{"compound": "niningerite (MgS)", "system": "-1% [001] uniaxial strain", "method": "PBEsol", "V/N [Å³ per atom]": 17, "expt.": "unstrained MgS (Fm-3m): volume = 17.61 Å³/atom (diffraction)"}
{"compound": "tetragonal Ba2O6SnTi", "space_group": "P4/mmm", "system": "[100] axis strained by +3%, remaining dimensions unchanged", "method": "PBE", "me* [mₑ]": 0.28}
{"compound": "Cu2MgSiS4", "space_group": "P-3m1", "method": "MACE-MPA-0 (machine-learned potential)", "stiffness matrix element C44 [GPa]": 1.62}
{"compound": "monoclinic As2Bi2Se3Te3", "space_group": "Cm", "method": "PET-OMat-S+D3(BJ) (machine-learned potential)", "heat of formation [eV atom⁻¹]": -0.1}
{"compound": "β-N4Sn3", "method": "PBEsol", "remark": "doubtful: it includes the strain energy of another functional's geometry", "heat of formation [eV atom⁻¹]": 0.2}
{"compound": "AlN2P", "system": "nanosheet, in-plane εxx = εyy = +1.6%", "method": "PBE+D4", "conduction band minimum below the vacuum level [eV]": 4.3}
{"compound": "monoclinic GeNi4Si3Ti4", "space_group": "Pm", "system": "pressurized to 16 GPa", "method": "PBE", "calculated bandgap [eV]": 0.0}
{"compound": "In3Al5Sb8", "space_group": "Cm", "system": "+2% biaxial strain in the (010) plane", "method": "PBEsol", "a-axis lattice constant [angstrom]": 29.70, "b-axis lattice constant [angstrom]": 4.403, "lattice parameter c [angstrom]": 7.839, "ρ_calc [g/cm3]": 4.727, "mean nearest-neighbour distance [angstrom]": 2.715, "shortest bond length from Sb to its first coordination sphere [angstrom]": 2.682}